We ran PBE+D3(BJ) on tetradymite-type Sb2SeTe2 (+0.75% equibiaxial strain in (0001)) and found that its cell parameter a is 4.219 Å, its c-axis length is 29.06 Å, its calculated density is 6.423 g/cm3, its average nearest-neighbor distance is 2.994 Å, its minimum first-shell distance around Te is 2.992 Å and its maximum distance from Te to its first-shell neighbors is 2.992 Å. Experiment gives unstrained Sb2SeTe2 (tetradymite type, R-3m) a = 4.188, c = 29.937 Å.
When Ag3BO3 in #167 (+1.5% equibiaxial strain in (0001)) is calculated with PBE, the electron band mass is 0.57 m₀.
When Hf2Ti5N7 in C2/m (C2/m order with 43% unlike pairs) is calculated with LDA (VWN), the density of states within about 0.4 eV of the Fermi energy is 0.388 states/eV per atom.
We ran WC on ordered KCl0.5Br0.5 in #166 and found that its E_form is -2.08 eV/atom.
When BaMnO3 in #160 (+4.5% equibiaxial strain in (0001)) is calculated with mBJ, the largest local magnetic moment (spin contribution) is 2.548 μB. Measurements on unstrained BaMnO3 (hexagonal, P63/mmc) find an ordered moment of 3 μB (for Mn, 1.8 K).
We ran LDA on Ga2AlPAs2 in #156 and found that its calculated min. direct gap is 0.634 eV.
When Mo2GeSi3 in Amm2 (+0.8% uniaxial strain along [100]) is calculated with SevenNet-0 (machine-learned potential), the strain energy E_s is 0.344 meV/atom and the σ_uniaxial (tensile > 0) is 0.973 GPa.
When La2PbSnO6 in P4/mmm is calculated with vdW-DF-C09, the E_form is -2.03 eV/atom.
When Ni3Cu3Sn2 in R-3m is calculated with LAK, the calculated energy gap is 0.00 eV.
When LaAl3C3 in #194 (-2.4% equibiaxial strain in (0001)) is calculated with SevenNet-0 (machine-learned potential), the strain energy E_s is 14.49 meV/atom and the average in-plane normal stress (+ tensile, − compressive) is -7.537 GPa.
We ran PBE+D3(BJ) on InAlNSb in Pm (+0.8% biaxial strain in the (001) plane) and found that its maximum distance from N to its first-shell neighbors is 1.938 Å and its relative change in the (001) interplanar spacing is -0.765 %.
We ran LDA on ordered ZnTe0.75Se0.25 in #215 and found that its volume is 25.7 Å3/atom.
When a two-dimensional (2D) nanosheet of ordered ReS1.5Se0.5 is calculated with MS2, the density of states within about 0.2 eV of the Fermi energy is 0.283 states/eV per atom.
We ran PET-OMat-S (machine-learned potential) on Mo2N in #166 (-1.5% equibiaxial strain in (0001)) and found that its volume is 11.9 Å3/atom. Measurements on unstrained Mo2N (I41/amd) find a volume of 11.76 Å³/atom (diffraction).
When ordered Sn0.25Si0.25Ge0.5 in #160 (uniaxial strain ∥ [0001]: +1.6%, transverse dimensions constant) is calculated with GFN1-xTB (tight binding), the strain energy E_s is 2.459 meV/atom and the σ_uniaxial (tensile > 0) is 1.826 GPa.
We ran r²SCAN on YTaO4 in #36 (under 10 GPa) and found that its calculated min. direct gap is 4.194 eV. Experimentally, YTaO4 (C2/c) at ambient pressure has a band gap of 5.0 eV (transmittance).